| Formula | Symmetry | Case | Theory | Remark | Result | measured |
|---|---|---|---|---|---|---|
| Cu₂Ga₂HfSnO₈ | Imm2, No. 44 | - | SevenNet-l3i5 (machine-learned potential) | - | lowest optical-branch frequency at the BZ center (negative for an imaginary mode) 56.29 cm-1 | - |
| ZrWMo4N6 | P3m1 | - | vdW-DF-cx | doubtful: it includes the strain energy of another functional's geometry | E_form -0.97 eV per atom | - |
| Sc6BN7 | C2/m | - | PBEsol | - | ρ 4.279 g/cm^3; avg. NN distance rNN 2.111 Å; unit cell dimension a 13.85 Å; lattice constant b 3.046 Å; c-axis lattice parameter 7.601 Å; ∠(a, c) of the conventional cell 113.6 ° | - |
| ordered PtS₀.₅Se₁.₅ | P1̄, No. 2 | - | PW91 | - | calculated band gap 0.00 eV | - |
| PbCl2-type BaI₂ | - | (001) biaxial strain, ε = +4.5% | PBE | - | longest center-to-vertex distance in the I coordination polyhedron 3.748 Å; ε⊥ (normal to the (001) plane) -3.373 % | - |
| LiAlTe₂ | R3m, No. 160 | - | PBE+D3(BJ) | without LO-TO splitting | highest optical phonon frequency at Γ 438 cm-1 | - |
| SrTiO₃ | Amm2, No. 38 | at 1.5 GPa | PET-MAD-S 1.6+D3(BJ) (machine-learned potential) | - | volume per atom 11.7 Å³/atom | SrTiO3 (Pm-3m) at ambient pressure: volume 11.91 Å³/atom (diffraction) |
| MoNbS4 | P-6m2 | - | GFN1-xTB (tight binding) | without LO-TO splitting | highest optical phonon frequency at Γ 398 cm-1 | - |
| ordered Sn₀.₂₅Si₁.₂₅Ge₀.₅C | R3, No. 146 | - | PBEsol | - | volume per atom 14.3 Å³/atom | - |
| Ti₃Ta₃Al₂C₄ | P3̄m1, No. 164 | (0001) biaxial strain, ε = +1.2% | WC | - | density of states within about 0.4 eV of the Fermi energy 0.304 states/eV per atom | - |
| orthorhombic GeS | Pnma | -1.2% biaxial strain in the (100) plane | HSE06@PBE | - | calculated Eg^dir 1.543 eV | unstrained GeS (Pnma): smallest direct gap 1.6 eV (single crystal, room-temperature absorption) |
| AlN | F4̄3m, No. 216 | - | HSE06@PBE | - | calculated band gap 4.64 eV | band gap 5.34 eV (zincblende) |
| Ge2SSe | P21/m | +2.4% biaxial strain in the (001) plane | r2SCAN | - | calculated Eg^dir 1.379 eV | unstrained Ge2SSe (alloy, Pnma): smallest direct gap 1.38 eV (polarised absorption and photoreflectance) |
| HoFeCrSi₂ | Pbcm, No. 57 | - | PBE | - | unit cell dimension a 7.819 Å; lattice constant b 7.316 Å; c-axis lattice parameter 5.237 Å | - |
| Ag | Im-3m | - | r2SCAN | - | volume per atom 17.5 Å³/atom | Ag (Fm-3m): volume 17.05 Å³/atom (293 K, diffraction) |
| Cd2STe | P3m1 | +3% biaxial strain in the (0001) plane | PBE+D4 | - | lowest optical-branch frequency at the BZ center (negative for an imaginary mode) 30.06 cm-1 | - |